Task: estimate the r2SCAN+SOC result for phosphorus replacing boron (PB) in B6 Ta1 Ti2 (No. 191) (on 1 of 18 sublattice sites).
Answer: ΔE_sub 3.42 eV

Q: What does rVV10 give for Ca5 Ga1 Ge2 (No. 140) (remark: doubtful: the average over energy may be far from the value at the Fermi level itself, and can even change the other way)?
A: The mean density of states in a window of roughly ±0.4 eV centred on E_F is 0.663 states/eV per atom.

Task: estimate the DFT (r2SCAN) result for the (100) surface of Mn2FeCo (I-4m2) (6.9 Å film).
Answer: mean density of states in a window of roughly ±0.2 eV centred on E_F 0.996 states/eV per atom, spin polarization near the Fermi level -7.88 % and highest spin moment of any atom 3.802 Bohr magnetons

Q: What does optPBE-vdW give for boron replacing carbon (BC) (next to 3 Ta and 3 Ti) in C3 Ta1 Ti2 (No. 164) (on 1 of 12 sublattice sites) (remark: doubtful: it includes the strain energy of another functional's geometry)?
A: The ΔE_sub is 0.58 eV.

Task: estimate the TM result for the (001) surface plane of Mg1 Sn1 Zr1 (No. 129) (d_slab = 7.8 Å).
Answer: calculated energy band gap 0.00 eV

Task: estimate the hybrid DFT (HSE06) result for ordered Sr0.5Ca0.5ZrO3 (No. 121).
Answer: energy of mixing ΔE_mix (reference states: SrZrO3 and CaZrO3, both in space group I4/mcm) -0.020 meV/atom

Task: estimate the DFT (LDA) result for the (100) surface of Si2CGe (Fmm2) (7.0 Å film).
Answer: VBM depth below vacuum 5.11 eV

Task: estimate the DFT (PBEsol) result for a film, in (010) orientation, of Ag2 Ba2 Sn1 (slab thickness of about 13 Å, indexed in the ordered cell, Ag atoms nearest the surface replaced with Cu).
Answer: WF 2.79 eV

Task: estimate the DFT (LDA) result for the (100) surface plane of Bi1 Ti3 (No. 140) (d_slab = 10.7 Å).
Answer: WF 3.84 eV

Task: estimate the DFT (r2SCAN) result for a neutral phosphorus vacancy defect (VP) (site 3 of 4) in Al3 In3 P4 Sb2 (No. 1) (48-atom supercell).
Answer: average nearest-neighbor outward relaxation at the defect site -0.314 Å and greatest distance moved by any host atom 0.747 Å

Task: estimate the HSE06+D3(BJ) result for Nb3Te2 (I4/mmm).
Answer: calculated energy band gap 0.00 eV

Task: estimate the WC result for Ag4TeSe2S3 (C2/m).
Answer: mean density of states in a window of roughly ±0.4 eV centred on E_F 0.460 states/eV per atom

Task: estimate the HSE06+D3 result for a nanosheet of Br2 S2 Zr1 (No. 12) (2-layer).
Answer: VBM depth below vacuum 6.78 eV

Q: What does DFT (r2SCAN) give for the (110) surface plane of Mn1 Nb2 Ta2 (No. 139) (d_slab = 8.9 Å)?
A: The mean density of states in a window of roughly ±0.2 eV centred on E_F is 1.011 states/eV per atom.

Q: What does PET-MAD-S 1.6 (machine-learned potential) give for Ba7Sr4Ca (P-3m1)?
A: The mean atomic volume is 58.7 Å³/atom.

Q: What does DFT (r2SCAN) give for Ta5Pd (Cmmm)?
A: The mean atomic volume is 17.5 Å³/atom.

Task: estimate the N12 result for Al4 As5 In3 P2 (No. 8).
Answer: isotropic aggregate V_S 2.939 km s⁻¹ and Θ_D (elastic) 338.8 K

When bulk GaP0.5As0.5 (alloy, F-43m) is measured, the band gap is 2.0 eV (300 K).
Q: What does hybrid DFT (HSE06) give for the (010) surface plane of ordered GaP0.5As0.5 (No. 11) (d_slab = 5.9 Å)?
A: The calculated energy band gap is 0.60 eV.

Q: What does PET-OMat-S (machine-learned potential) give for Al16 Rh7 Ti6 (No. 225)?
A: The enthalpy of formation is -0.74 eV/atom.

Task: estimate the hybrid DFT (HSE06) result for a neutral Al vacancy in GaAlSSe2 (Cc) (30-atom cell).
Answer: average nearest-neighbor outward relaxation at the defect site -0.316 Å and greatest distance moved by any host atom 1.519 Å

Q: What does DFT (r2SCAN) give for a neutral silicon antisite on the ruthenium site (SiRu) (14-fold site) in Ru5 Si4 W1 (No. 123) (40-atom supercell)?
A: The mean density of states in a window of roughly ±0.4 eV centred on E_F is 0.292 states/eV per atom.

Task: estimate the HISS result for Ru substituting for Cd in Cu2CdSiSe4 (Pmn21) (1 in 4).
Answer: calculated max. energy gap near E_F 1.503 eV and calculated HOMO-LUMO gap 1.503 eV

Task: estimate the HSE06+D3 result for I6 Se1 Sr6 Te2 (No. 12).
Answer: density 4.295 g/cm3, avg. NN distance r_NN 3.248 Å, a 8.141 Å, b 14.10 Å, unit-cell parameter c 11.26 Å and conventional-cell β 104.0 degrees

Q: What does r2SCAN+D3(BJ) give for BiSbSeTe2 (R-3m)?
A: The a is 4.249 Å, the unit-cell parameter c is 61.23 Å, the density is 6.919 g/cm3, the avg. NN distance r_NN is 3.012 Å and the avg. interlayer spacing is 10.21 Å.